C4H8Br2O2Zn (P21/c): calculated and measured properties

Volume
- measured: 12.25 Å³/atom (150 K, diffraction)
- calculated, r2SCAN+rVV10: 11.84 Å³/atom